Formula	Symmetry	Case	Theory	Mean atomic volume [Å³/atom]	experimental value
delta-Al3Ni2	-	-3% uniaxial strain parallel to [11-20]	HISS	13.1	-
BaSr3O4	Pm-3m	external pressure of 4 GPa	rigid-ion Morse (force field)	17.1	-
ZnGa7	Fm-3m	-	DFT-PBEsol	17.2	-
ScCuTe2	R3m	-	DFT-PBEsol	25.5	-
Li2AgAl	F-43m	-	DFT-PBEsol	15.1	volume 16.00 Å³/atom (diffraction)
Cu2MoBr6	R-3	-	r2SCAN+rVV10	25.5	-
Cl	Fmmm	external pressure of 2 GPa	vdW-DF3-opt2	24.2	Cl (Cmce) at ambient pressure: volume 29.12 Å³/atom (160 K, diffraction)
Rb2Be2BrCl5	Cm	-	DFT-r2SCAN	28.1	-